compound	space group	system	theory	remark	result	experimental value
Cu2NiSiS3Te	Cm, #8	-	GGA-PBEsol	-	magnetic moment per atom 0.09 μ_B/atom	-
Hg3STe2	Imm2, #44	constrained to the Cd3STe2 lattice	r²SCAN	-	lowest optical phonon frequency at Γ (imaginary shown as negative) 15.94 cm^-1	-
TaOsRh2	P4/mmm, #123	-	HISS	-	volume per atom 14.3 Å^3/atom	-
Sr6In2GaSi3	C2, #5	-	MACE-MPA-0 (machine-learned potential)	-	polycrystalline shear wave velocity 2.328 km/s; elastic-constant Debye temperature TD 244.1 K	-
Cs4AgAuPAs	Cm, #8	-	rev-vdW-DF2	-	mixing enthalpy with respect to Amm2 Cs4Ag2PAs and Amm2 Cs4Au2PAs -1.097 meV per atom	-
CsNaIn2Br4	P2/m, #10	-	MACE-MPA-0 (machine-learned potential)	without LO-TO splitting	highest Γ-point phonon frequency 124 cm^-1	-
KSrAs	F-43m, #216	-	GW (G0W0@HSE06)	-	calculated Eg 2.15 eV	-
wurtzite magnesium telluride	-	-	GGA-PBEsol	without LO-TO splitting	highest Γ-point phonon frequency 261 cm^-1	-
Na2TlPSe4	I-42m, #121	external pressure of 4 GPa	DFT-LDA	-	volume per atom 22.9 Å^3/atom	-
ZnPSe2S	P-1, #2	-	rVV10	-	heat of formation -0.34 eV per atom	-
TaRh	P4/mmm, #123	-	HSE	-	elastic-constant Debye temperature TD 328.4 K	-
BaSrLaTaO6	Cm, #8	-	optB88-vdW	-	average electron effective mass 0.91 m₀	-
ZnInNO	Pmc2_1, #26	-	GGA-PBEsol	-	volume per atom 13.8 Å^3/atom	-
Ba2SrAs2	P-3m1, #164	-	vdW-DF2	-	calculated minimum direct energy gap 0.595 eV	-
CsRbMg3SiAs4	P2, #3	shear strain of +4.5% between the [010] and [100] directions	revTPSS	-	calculated minimum direct energy gap 1.278 eV	-
BaNa2La	P4/mmm, #123	-	BLYP	-	N(E) within ~0.2 eV of EF 1.327 states/eV per atom	-
Ra2HgSeO6	Fm-3m, #225	-	HSE	-	C11 84.01 GPa; C12 132.8 GPa; C44 57.37 GPa	-
TiPtGe	P-6m2	-	r²SCAN	-	300 K lattice-scattering resistivity in the basal plane 51.10 μΩ cm; phonon contribution to the c-axis resistivity at 300 K 24.58 μΩ cm; λ 0.241; electronic mean free path ℓ at 300 K 7.037 nm	TiPtGe (Pnma): resistivity = 1085 μΩ cm (polycrystal, 300 K, four-probe)
ordered Sn0.1Ge0.3Si0.6	Imm2, #44	-	PET-MAD-S 1.6 (machine-learned potential)	without LO-TO splitting	highest Γ-point phonon frequency 484 cm^-1	-
BiFeB2O6	R-3, #148	constrained to the YFeB2O6 lattice	GGA-PBEsol	without LO-TO splitting	highest Γ-point phonon frequency 1257 cm^-1	-
Sc2PdGa3	P3m1, #156	-	GGA-PBEsol	-	C33 77.98 GPa; C44 59.05 GPa; νH 0.306; speed of sound (longitudinal, polycrystalline) 4.691 km/s; polycrystalline shear wave velocity 2.479 km/s; elastic-constant Debye temperature TD 318.4 K	-
scandium monoselenide	P-6m2, #187	-	r²SCAN	-	unit-cell edge length a 3.671 angstrom; cell parameter along the c axis 3.551 angstrom; ρ 4.966 g/cc; mean nearest-neighbour (NN) spacing 2.765 angstrom	-
Cu6In2N	Fm-3m, #225	-	SOGGA	-	heat of formation 0.17 eV per atom	-
Zn4AsPN6	Cm, #8	-	r2SCAN+D4	-	volume per atom 10.8 Å^3/atom	-
Rb2AuCuSe2	C2/m, #12	-	SevenNet-0 (machine-learned potential)	without LO-TO splitting	highest Γ-point phonon frequency 260 cm^-1	-
SrCaSn	F-43m, #216	-	r²SCAN	-	average electron effective mass 0.48 m₀	-
Cd2ZnO3	Cc	-	SevenNet-0 (machine-learned potential)	-	compression modulus 105 GPa	-
K2RbTlI4	P2/m, #10	-	sX-LDA	-	calculated Eg 3.79 eV	-
cesium strontium fluoride	R3c, #161	constrained to the CsBaF3 lattice	evGW0@PBEsol	-	calculated Eg 9.64 eV	-
C54 RuAl2	-	under uniaxial strain of +0.75% in the [010] direction	HSE	-	calculated minimum direct energy gap 1.731 eV; strain energy Es 0.750 meV per atom; tension-positive uniaxial stress 2.339 GPa	-
CaScPt2Ga2	P-3m1, #164	-	r²SCAN	-	volume per atom 19.3 Å^3/atom	-
TiZrNb2Si2	I4mm, #107	-	HSE	without LO-TO splitting	highest Γ-point phonon frequency 399 cm^-1	-